Computed values

| Formula | Space group | Case | Functional | Remark | Result | lab value |
|---|---|---|---|---|---|---|
| CGa₄Br₆O | R3m, #160 | at a pressure of 1 GPa | rVV10 | - | theoretical smallest direct gap 1.916 eV | - |
| tetragonal CaTiO₃ | - | biaxially strained by -4.5% in the (001) plane | PET-OMat-S (machine-learned potential) | - | volume 10.8 Å³/atom | unstrained CaTiO3 (I4/mcm): volume = 11.76 Å³/atom (298 K, diffraction) |
| TaCoGe | P4₂22, #93 | - | MACE-MPA-0 (machine-learned potential) | - | energy of formation -0.08 eV/atom | - |
| CuScF₄ | P4̄3m, #215 | at a pressure of 4 GPa | r2SCAN meta-GGA | - | volume 14.9 Å³/atom | - |
| Pb₃Si₆C | Imm2, #44 | - | GGA-PBEsol | - | energy of formation 0.57 eV/atom | - |
| Ca₄HfPtO₈ | P2/m, #10 | biaxially strained by -3% in the (010) plane | HSE06 hybrid DFT | - | theoretical smallest direct gap 2.963 eV; median energy of the optical transitions 10.28 eV | - |
| post-perovskite Fe₂O₃ | - | biaxially strained by +1.2% in the (010) plane | PBEsol+DMFT | - | largest lasting moment of a d shell in the paramagnet 4.750 μB; largest instantaneous moment of a d shell 4.773 μB | - |
| K2AgAuS2 | C2/m | - | r2SCAN meta-GGA | - | bulk modulus 20 GPa | - |
| ordered Zr₀.₇₅Ti₀.₂₅Sb | P3m1, #156 | - | r2SCAN meta-GGA | - | volume 24.1 Å³/atom | - |
| SrO₂ | C2/c, #15 | +1.5% shear deformation between [010] and [001] | vdW-DF-cx | - | theoretical band gap 2.76 eV | - |
| ordered LaIn₀.₅Ga₀.₅ | P4/mmm, #123 | - | DFT-LDA | doubtful: it includes the strain energy of another functional's geometry | energy of formation -0.54 eV/atom | - |
| C₄H₁₂F₄O₂Te₂Pb₂ | P1̄, #2 | at a pressure of 4.5 GPa | r2SCAN+rVV10+SOC | - | hole mass (harmonic mean over directions) 1.676 m_e | - |
| V3Ni | Pm-3n | on the lattice of V3Ir | GGA-PBEsol | doubtful | net moment 0.00 μB/atom | - |
| Nb₂BiS₆ | C2/m, #12 | -1.5% equibiaxial strain in (001), other strain components zero | r2SCAN-L | - | density of states within about 0.2 eV of the Fermi level 0.154 states/eV per atom | - |
| Cs2UI6 | P-3m1 | - | HSE06 hybrid DFT | - | theoretical band gap 2.37 eV | - |
| ordered In₀.₅Al₀.₅Se | I4̄2d, #122 | - | GGA-PBEsol | - | lowest optical phonon at the zone centre (negative if imaginary) 38.66 cm⁻¹; mean electronic relative permittivity 10.00; long-wavelength refractive index (mean over directions) 3.163 | - |
| Ir₄CoAl₅ | P4/mmm, #123 | +2.4% equibiaxial strain in (001), other strain components zero | r2SCAN meta-GGA | - | density of states within about 0.2 eV of the Fermi level 0.185 states/eV per atom; spin polarisation near the Fermi level 25.45 %; largest spin moment on one atom 0.848 μB; mean in-plane stress, positive in tension 11.87 GPa | - |
| Ca₃Ag₂Sn₂P₄ | P3̄m1, #164 | - | r2SCAN+rVV10 | - | theoretical band gap 0.00 eV | - |
| In₄AlN₃Sb₂ | Imm2, #44 | - | r2SCAN meta-GGA | - | density of states within about 0.2 eV of the Fermi level 0.166 states/eV per atom | - |
| MgBe₃S₃Se | Pmm2, #25 | - | WC | - | hole mass (harmonic mean over directions) 0.565 m_e | - |
| NbSn2S3Te2Se | Cm | - | r2SCAN+rVV10 | doubtful | density of states within about 0.2 eV of the Fermi level 0.345 states/eV per atom | - |
| In4Ga2P5As | P3m1 | - | GW (G₀W₀@r2SCAN) | - | theoretical smallest direct gap 0.951 eV | - |
| ordered In₀.₈Al₀.₂P₀.₈As₀.₂ | R3m, #160 | - | WC | doubtful: it includes the strain energy of another functional's geometry | energy of formation -0.25 eV/atom | - |
| Sb2Ga2NAs3 | P3m1 | - | GGA-PBEsol | - | volume 23.5 Å³/atom | - |